Task: estimate the DFT-HSE06 result for AuSnO3 in Cmmm, orthorhombic.
Answer: calculated band gap 0.00 eV

Task: estimate the DFT-HSE06 result for ScMgPS in Pnma, orthorhombic.
Answer: calculated band gap 1.05 eV

Q: What does DFT-r2SCAN give for GdOs3B2 in P6/mmm, hexagonal?
A: The calculated band gap is 0.00 eV.

Q: What does DFT-HSE06 give for IrAsP in P21/c, monoclinic?
A: The calculated band gap is 1.33 eV.

Q: What does DFT-r2SCAN give for CaY2Ag2O5 in C2/m?
A: The calculated band gap is 2.94 eV.

Q: What does DFT-HSE06 give for Sc2CBr2 in P-3m1?
A: The calculated band gap is 1.53 eV.

Task: estimate the DFT-HSE06 result for defect chalcopyrite cadmium gallium selenide.
Answer: calculated band gap 2.44 eV
As measured, it has a band gap of 2.43 eV (single crystal, photoelectric measurements).

Q: What does DFT-r2SCAN give for Tl4O(CO3) in P21/m, monoclinic?
A: The calculated band gap is 1.70 eV.

Task: estimate the DFT-r2SCAN result for ScCoB4 in Pbam, orthorhombic.
Answer: calculated band gap 0.00 eV

Task: estimate the DFT-r2SCAN result for Ti3Nb2Mn6Zn in P-1, triclinic.
Answer: calculated band gap 0.00 eV

Q: What does DFT-HSE06 give for Au3BO4 in C2, monoclinic?
A: The calculated band gap is 0.77 eV.

Q: What does r2SCAN+rVV10 give for Ba3IrO5 in Pnnm, orthorhombic?
A: The calculated band gap is 0.00 eV.

Task: estimate the DFT-r2SCAN result for ZrTiGe2N5 in P3m1.
Answer: calculated band gap 0.00 eV

Q: What does DFT-r2SCAN give for calcium magnesium silicide in F-43m, cubic?
A: The calculated band gap is 0.90 eV.
Measurements on CaMgSi (Pnma) find a band gap of 0.26 eV (photoemission).

Q: What does DFT-r2SCAN give for V5Mn2Zn3 in Pmma, orthorhombic?
A: The calculated band gap is 0.00 eV.

Task: estimate the r2SCAN+U result for CuCoScF7 in C2221.
Answer: calculated band gap 1.16 eV

Task: estimate the DFT-r2SCAN result for In2C in I4/mmm, tetragonal.
Answer: calculated band gap 0.00 eV

Q: What does DFT-HSE06 give for Rb3YNb2O8 in P-3m1, trigonal?
A: The calculated band gap is 5.93 eV.

Task: estimate the r2SCAN+rVV10 result for BiMg2Se3F in P-6m2.
Answer: calculated band gap 1.38 eV

Task: estimate the DFT-HSE06 result for CaSc2S4 in Pnma.
Answer: calculated band gap 2.26 eV

Q: What does r2SCAN+rVV10 give for Zn2TiTe4 in I-4?
A: The calculated band gap is 0.73 eV.

Task: estimate the DFT-r2SCAN result for CaSO4 in I-4.
Answer: calculated band gap 6.34 eV

Task: estimate the r2SCAN+rVV10 result for Sn3O5 in P21/c, monoclinic.
Answer: calculated band gap 1.37 eV

Q: What does DFT-HSE06 give for Sc2WN4 in Fd-3m, cubic?
A: The calculated band gap is 1.96 eV.

Q: What does DFT-r2SCAN give for HfVCrC in P4/nmm, tetragonal?
A: The calculated band gap is 0.00 eV.

Task: estimate the DFT-HSE06 result for BaBe2(BO3)F3 in P6322, hexagonal.
Answer: calculated band gap 8.06 eV

Task: estimate the r2SCAN+rVV10 result for Te2S5 in P-1, triclinic.
Answer: calculated band gap 1.28 eV

Task: estimate the DFT-r2SCAN result for indium nitride in P63/mmc, hexagonal.
Answer: calculated band gap 0.09 eV
Experimentally, InN (P63mc) has a band gap of 0.7 eV (300 K, direct).

Task: estimate the DFT-r2SCAN result for Mg3ZrO5 in C2/m, monoclinic.
Answer: calculated band gap 5.06 eV

Task: estimate the DFT-HSE06 result for Ba3PbSe4 in Pm-3m, cubic.
Answer: calculated band gap 2.09 eV

Q: What does DFT-r2SCAN give for Ti5MoAl2 in I4/mmm?
A: The calculated band gap is 0.00 eV.

Q: What does DFT-HSE06 give for AuIrO2 in R-3m?
A: The calculated band gap is 1.99 eV.